* Cd3SeTe2 (C2): r²SCAN (remark: doubtful: the average over energy may be far from the value at the Fermi level itself, and can even change the other way) near-Fermi-level density of states (DOS, window half-width ≈ 0.4 eV) 0.004 states/eV per atom
* SrY2B2O7 (R32): GGA-PBEsol volumetric mass density 3.061 g cm⁻³, nearest-neighbor distance averaged over all atoms 1.640 Å, unit-cell edge length a 5.230 Å, c 27.42 Å, average distance from Y to its 4 nearest neighbors 2.139 Å
* HfO2(100) slab (Pca21), t_film = 7.8 Å: GGA-PBE VBM depth below vacuum 7.0 eV
* orthorhombic CaCl2 (Pnnm): r²SCAN mean atomic volume 28 Å³ per atom; vs lab value: volume 28.09 Å³/atom (diffraction)